LuNbO$_{4}$ in P$\bar{4}$m2, no. 115 by B3LYP -> calculated band gap 3.28 eV
InMg in Pm$\bar{3}$m, no. 221 by r²SCAN -> calculated band gap 0.00 eV
N$_{3}$NbTiZr in Imm2, no. 44, -0.75% [100] uniaxial strain by r²SCAN -> calculated band gap 0.00 eV
TeZn in Cmcm, no. 63 by PBE -> calculated band gap 0.00 eV; vs measured: TeZn (F-43m): band gap 2.39 eV (2 K)
O$_{8}$SiSn$_{3}$ in R$\bar{3}$, no. 148, (0001)-plane biaxial strain: +2.4%, cell clamped out of plane by mBJ -> calculated band gap 2.08 eV
AlInN$_{3}$Y in Imm2, no. 44, under an applied pressure of 8 GPa by PBEsol -> calculated band gap 1.63 eV
WZ AsGa, -1% (10$\bar{1}$0) biaxial strain by PBEsol -> calculated band gap 0.51 eV; vs measured: AsGa (phase not stated): band gap 1.42 eV (approximate, undoped)
Cu$_{6}$InSn in P4/mmm, no. 123, -0.5% (001) biaxial strain by PBE+D3(BJ) -> calculated band gap 0.00 eV